Formula  Space group  Method  Result  measured
Cu3CdTi4O12  Im-3  r²SCAN+D3  cell length a 7.362 Å  a = 7.384 Å (ceramic)
epsilon-FeSi  P213  MS2  cell length a 4.399 Å  a = 4.49 Å (cubic)
alpha-O2Sb  -  HSE06 hybrid DFT  cell length a 5.459 Å; lattice parameter b 4.843 Å; c lattice constant 11.837 Å  a = 5.456, b = 4.814, c = 11.787 Å (diffraction, on the paper's own axes)
BKO2  R-3c  GGA-PBEsol  cell length a 12.719 Å; c lattice constant 7.263 Å  a = 12.77, c = 7.35 Å
pyrochlore O7Ti2Y2  Fd-3m  vdW-DF-cx  cell length a 10.070 Å  a = 10.099 Å (293 K, diffraction)
half-Heusler PtSnTi  F-43m  rev-vdW-DF2  cell length a 6.194 Å  a = 6.16 Å (diffraction)
C40 TaSi2  P6422  GGA-PBE  cell length a 4.806 Å  a = 4.773, c = 6.552 Å (CrSi2 type)
BaNd2Ti3O10  P21/m  revPBE  cell length a 7.815 Å; lattice parameter b 7.703 Å; c lattice constant 14.668 Å; beta 97.53 °  -
GeP4Rb4S12  C2/c  r2SCAN meta-GGA  cell length a 12.490 Å; c lattice constant 23.868 Å; beta 100.87 °  -
CdI2-type Se2Zr  -  r²SCAN-L  cell length a 3.802 Å; c lattice constant 6.400 Å  a = 3.771, c = 6.148 Å (CdI2 type)
AlB2-type B2Mn  -  SCAN  cell length a 3.000 Å; c lattice constant 3.009 Å  a = 3.009, c = 3.037 Å (hexagonal)
hexagonal B2Re  -  DFT-LDA  cell length a 2.874 Å; c lattice constant 7.413 Å  a = 2.9, c = 7.478 Å (hexagonal, powder)
ZB AsGa  -  GGA-PBEsol  cell length a 5.661 Å  a = 5.654 Å (zinc blende, 300 K)
Ag3Ba4Ge20  Pm-3n  r2SCAN meta-GGA  cell length a 10.876 Å  a = 10.847 Å (clathrate type I, 298 K)
MnGeAs2  I-42d  rev-vdW-DF2  cell length a 5.788 Å; c lattice constant 11.062 Å  -
AlB2-type B2Zr  P6/mmm  r²SCAN+rVV10  cell length a 3.164 Å; c lattice constant 3.544 Å  a = 3.17 Å (AlB2 type)
SrHI3O9  P21/c  optB86b-vdW  cell length a 7.041 Å; lattice parameter b 15.920 Å; c lattice constant 7.312 Å; beta 93.48 °  -
spinel Cr2MnS4  -  r²SCAN+rVV10  cell length a 10.065 Å  a = 10.11 Å (spinel)
tetragonal H2O4PRb  -  r²SCAN+rVV10  cell length a 7.500 Å; c lattice constant 7.198 Å  a = 7.607, c = 7.299 Å (paraelectric tetragonal, 298 K, neutron diffraction)
CdCl2-type CoCl2  R-3m  LAK  cell length a 3.615 Å; c lattice constant 17.225 Å  a = 3.544 Å (CdCl2 type)
Ce2O3  P-3m1  revTPSS  cell length a 3.834 Å; c lattice constant 5.937 Å  a = 3.88, c = 6.06 Å (D5_2 type, trigonal)
B11Li6O22Rb5  C2  r²SCAN+D4  cell length a 11.576 Å; lattice parameter b 7.099 Å; c lattice constant 13.671 Å; beta 106.64 °  -
zinc-blende HgSe  -  BEEF-vdW  cell length a 6.340 Å  a = 6.084 Å (cubic)
AuBe5-type Ni5Zr  -  vdW-DF3-opt2  cell length a 6.653 Å  a = 6.72 Å
high-temperature Ge3Ru2  -  BLYP  cell length a 5.880 Å; c lattice constant 9.610 Å  a = 5.709 Å (tetragonal Ru2Si3 type, x-ray diffraction)
LiN3  C2/m  optB86b-vdW  cell length a 5.538 Å; lattice parameter b 3.282 Å; c lattice constant 4.870 Å; beta 104.86 °  a = 5.627, b = 3.319, c = 4.979 Å (on the paper's own axes)
NbMn2  P63/mmc  vdW-DF-cx  cell length a 4.761 Å; c lattice constant 7.820 Å  a = 4.89, c = 7.997 Å (C14 Laves, MgZn2-type, 300 K, single crystal XRD)
IrSe2  Pnma  MS2  cell length a 20.966 Å; lattice parameter b 3.752 Å; c lattice constant 5.935 Å  a = 20.94, b = 3.74, c = 5.93 Å (diffraction, on the paper's own axes)
Al3LiN4Sr  P-1  rev-vdW-DF2  cell length a 5.854 Å; lattice parameter b 7.489 Å; c lattice constant 9.944 Å; angle between the b and c axes 83.62 °; beta 76.84 °; γ 79.58 °  -
EuGa2Se4  Fddd  B3LYP  cell length a 13.056 Å; lattice parameter b 21.954 Å; c lattice constant 22.370 Å  a = 12.736, b = 21.336, c = 21.579 Å (diffraction, on the paper's own axes)
tetradymite-type Sb2SeTe2  -  vdW-DF3-opt2  cell length a 4.226 Å; c lattice constant 29.741 Å  a = 4.188, c = 29.937 Å (tetradymite type)
titanite (CaO5SiTi)  C2/c  PBE+D3  cell length a 6.573 Å; lattice parameter b 8.717 Å; c lattice constant 7.046 Å; beta 113.72 °  -